Calculated properties

We ran PBEsol on the (0001) facet of C40 VSi2 (thickness t = 8.4 Å) and found that its magnetization M is 0.2 μB per atom.
We ran r²SCAN on the (111) facet of Ta3Cu (space group Pm-3m) (thickness t = 9.3 Å) (remark: doubtful: it includes the strain energy of another functional's geometry) and found that its surface energy σ is 2.4 J/m2.
We ran r²SCAN on the P(Se) defect in Pb3SnSeTe3 (space group P4/mmm) (1 of 4 replaced) and found that its substitutional energy is 1.8 eV.
We ran optB88-vdW on the (001) facet of cubic SiP2 (thickness t = 8.5 Å) and found that its density of states within about 0.2 eV of the Fermi energy is 0.073 states/eV per atom.
When the P(As)^{×} defect in ordered AlP0.5As0.5 (space group R3m) (+4.5% biaxial strain in the (0001) plane (cubic {111}), 28-atom supercell) is calculated with PBE0@PBE, the calculated largest energy gap near the Fermi level is 2.538 eV and the calculated E_LUMO − E_HOMO is 2.538 eV.
We ran r²SCAN on the Cd(Al) defect (next to 8 Al and 4 Nb) in TiNbAl6 (space group P4/mmm) (1 of 24 replaced) and found that its lattice parameter along the a axis is 3.845 angstrom, its c lattice constant is 8.607 angstrom, its ⟨d⟩ from the doped site to its 12 NNs is 2.871 angstrom and its ΔV_atom/V_atom is 1.460 %.
We ran PBE on MgZnGe2O6 (space group Cm) and found that its enthalpy of formation is -1.7 eV/atom.
When La2Pt3AuSnSi3 (space group P1) is calculated with PET-OMat-S (machine-learned potential), the enthalpy of formation is -0.9 eV/atom.
When the (11-20) facet of Ge3C (space group R3m) (thickness t = 3.7 Å) is calculated with PBE, the mean nearest-neighbour distance is 2.034 angstrom, the z_max − z_min of the slab's atomic positions is 3.061 angstrom and the min. internuclear distance is 1.880 angstrom.
We ran PBEsol on V substituting for Mo in a sheet of MoSe2 (14.3% V) and found that its z_max − z_min of the atomic positions is 3.361 angstrom, its ⟨d⟩ from the doped site to its 6 NNs is 2.464 angstrom and its per-atom area change ΔA/A_0 is -0.167 %.
We ran PBE on Mg6Zn6S5ClSe6 (space group Cm) (distant dopant pair) (remark: doubtful) and found that its pair binding energy (negative = bound) is 0.103 eV.
We ran r²SCAN on hexagonal WSi2 (space group P6222) (remark: doubtful: the gap is so narrow that the bands may be crossed or inverted) and found that its calculated electronic band gap is 0.1 eV. As measured, WSi2 (hexagonal, P6222) has a band gap of 0.4 eV (film, thermal gap from intrinsic region above 800 K, metastable phase, sheet resistivity vs temperature).
We ran RPBE on the Pd(Ir)^{×} defect in IrPdGe (space group P4/nmm) (24-atom supercell, referenced to the pure elements) (remark: doubtful: it includes the strain energy of another functional's geometry) and found that its E_f is -0.8 eV.
When the (001) facet of K2NiF4-type Sr2CrO4 (thickness t = 12.5 Å) is calculated with PBEsol, the E_vac − E_F is 2.5 eV.
When the (001) facet of Sn4Ge3 (space group C2/m) (thickness t = 12.3 Å) is calculated with r²SCAN, the E_vac − E_F is 4.3 eV.
When BaCa3F4Cl4 (space group I4mm) is calculated with PBE, the enthalpy of formation is -3.2 eV/atom.
When the (11-20) facet of Ga2AlN3 (space group P3m1) (thickness t = 4.8 Å) is calculated with PBE, the calculated electronic band gap is 1.3 eV. When Ga2AlN3 (alloy, P63mc) is measured, the band gap is 4.09 eV (film, photoluminescence peak).
We ran PBE+D3(BJ) on W4Sn3MoS16 (space group P-6m2) and found that its V/N is 19 A^3/atom.
When a 2D sheet of Sb2Se2Te (space group R3m) (number of layers: 2) is calculated with HSE06, the calculated electronic band gap is 0.5 eV.
When Zn5S3Se2 (space group R3m) is calculated with Stillinger-Weber (force field), the V/N is 21 A^3/atom.
When ordered WGe0.5Si1.5 (space group Amm2) is calculated with PBE, the lattice parameter along the a axis is 4.610 angstrom, the unit cell dimension b is 4.612 angstrom, the c lattice constant is 7.976 angstrom, the ρ is 10.27 g cm⁻³, the mean nearest-neighbour distance is 2.629 angstrom and the min. internuclear distance is 2.607 angstrom.
When a 2D sheet of Zr4N4Cl3I is calculated with PBEsol, the calculated electronic band gap is 1.8 eV.
When zincblende Si0.5Ge0.5 is calculated with HSE06, the calculated electronic band gap is 1.2 eV. In the lab, Si0.5Ge0.5 (alloy, amorphous) shows an optical gap of 1.45 eV (film, hydrogenated a-Si,Ge:H, about 50 at.% Ge, glow discharge, Tauc plot).
We ran r²SCAN on Hf substituting for Sn in Heusler LiAg2Sn (space group Fm-3m) (1 in 8) and found that its lattice parameter along the a axis is 6.631 angstrom, its ⟨d⟩ from the doped site to its 8 NNs is 2.822 angstrom and its ΔV_atom/V_atom is 0.376 %.
When the (100) surface of RuPdGe2 (space group P21) (14.7 Å film) is calculated with PBE, the density of states within about 0.2 eV of the Fermi energy is 0.335 states/eV per atom.
We ran r²SCAN on the (110) facet of MgTaN2 (space group P4/mmm) (thickness t = 6.5 Å) and found that its density of states within about 0.2 eV of the Fermi energy is 0.135 states/eV per atom.
When the (100) facet of CuZnAl4 (space group I422) (thickness t = 12.4 Å) is calculated with PBEsol (remark: doubtful: it includes the strain energy of another functional's geometry), the surface energy σ is 1.2 J/m2.
We ran r²SCAN on the Si(Te)^{×} defect in Hf2GeSiTe2 (space group P-4m2) (simulation box of 24 atoms) (remark: doubtful: it relaxed to a cell whose proportions differ from the given one's by over 8%) and found that its density of states within about 0.4 eV of the Fermi energy is 0.226 states/eV per atom.
When the (0001) facet of Ru3Ga (space group P6_3/mmc) (thickness t = 8.7 Å) is calculated with LDA (remark: doubtful: it includes the strain energy of another functional's geometry), the surface energy σ is 2.2 J/m2.
We ran WC on the V(Si)^{×} defect in ordered Ge1.5Si1.5N4 (space group P-6) (simulation box of 28 atoms) and found that its total magnetic moment per cell is 4 Bohr magnetons and its largest on-site spin moment is 0.862 Bohr magnetons.
When MoReS2Te2 (space group Cm) is calculated with PBE+rVV10L (remark: doubtful: it includes the strain energy of another functional's geometry), the enthalpy of formation is -0.3 eV/atom.
We ran PBE on the (11-20) facet of MgZnSSe (space group P3m1) (thickness t = 8.1 Å) and found that its calculated electronic band gap is 2.6 eV.